First-principles data

We ran HSE06+D3 on Pb2P2Se6 in P21/c and found that its volume is 24.7 Å³/atom.
We ran PBE on LaCrS₃ in Pnma and found that its volume is 20.4 Å³/atom.
We ran r²SCAN on BaBeAsH in P3m1 and found that its volume is 18.5 Å³/atom.
We ran r2SCAN+rVV10 on HgPd2Te3 in P-3m1 and found that its volume is 24.5 Å³/atom.
When Rb₂Pt₃O₈ in R-3m is calculated with r2SCAN+rVV10, the volume is 15.8 Å³/atom.
When La₂Pd₂Cu₁₅ in C2/m is calculated with r²SCAN, the volume is 14.5 Å³/atom.
We ran r²SCAN on AgBiSBr₂ in Cmcm and found that its volume is 26.6 Å³/atom.
We ran r²SCAN on Ti₅Be₂B₄ in Imm2 and found that its volume is 10.9 Å³/atom.
When LiOH·2H2O in I4cm is calculated with r2SCAN+rVV10, the volume is 7.1 Å³/atom.
When sulvanite-type Cu₃NbTe₄ is calculated with HSEsol, the volume is 25.8 Å³/atom.
When Cs₂PtCl₅ in P4/mmm is calculated with r²SCAN, the volume is 33.6 Å³/atom.
When YbMoO₄Cl in C2/m is calculated with r²SCAN, the volume is 16.9 Å³/atom.
When cubic perovskite YPd₃B is calculated with r²SCAN, the volume is 15.8 Å³/atom.
When Li2SrTa2O7 in I4/mmm is calculated with r2SCAN+rVV10, the volume is 11.7 Å³/atom. In experiments on Li2SrTa2O7 (I4/mmm), the volume is 11.83 Å³/atom (diffraction).
When Lu₃Se₄Cl in Cc is calculated with PBE, the volume is 28.0 Å³/atom.
When Th₄SnI₄ in Ibam is calculated with r2SCAN+rVV10, the volume is 35.9 Å³/atom.
We ran r²SCAN on Li10Ca3O5(BO3)2 in C2/m and found that its volume is 9.9 Å³/atom.
When HfTa₂V₆ in P-3m1 is calculated with PBE, the volume is 15.5 Å³/atom.
We ran r²SCAN on V₃Pt in Pm-3m (no spin) and found that its volume is 13.8 Å³/atom. When V3Pt (Pm-3m) is measured, the volume is 15.04 Å³/atom (diffraction).
When Mg₃Au in I4/mmm is calculated with PBEsol, the volume is 18.6 Å³/atom. When Mg3Au (P-3c1) is measured, the volume is 19.96 Å³/atom (diffraction).
When Gd₅P₃Se₃ in Pmmm is calculated with PBE, the volume is 26.4 Å³/atom.
We ran r²SCAN on η-Mn₃N₂ and found that its volume is 10.6 Å³/atom.
When Cs₂NiSnCl₆ in Fm-3m is calculated with r2SCAN+rVV10, the volume is 27.6 Å³/atom.
We ran r2SCAN+rVV10 on SrMnO₂ in P3₁21 and found that its volume is 14.9 Å³/atom.
We ran PBE on YMn₃Co₃P₄ in P-6m2 and found that its volume is 12.1 Å³/atom.
We ran r²SCAN on Ti₅RuSb₃ in P6₃/mcm and found that its volume is 18.0 Å³/atom.
We ran r²SCAN on Ca₂AlSi₂ in Cmcm and found that its volume is 23.1 Å³/atom.
We ran r²SCAN on YZn₂ in Imma and found that its volume is 19.7 Å³/atom.
When FeBr₃ in R-3 is calculated with r2SCAN+rVV10, the volume is 27.1 Å³/atom.
When Ti₂VCo in Fm-3m is calculated with r²SCAN, the volume is 14.3 Å³/atom.
We ran HSE06 on LiBC₂O₆ in I-42d and found that its volume is 10.2 Å³/atom.
We ran r²SCAN on Bi₂MgTiO₆ in R3 and found that its volume is 12.6 Å³/atom.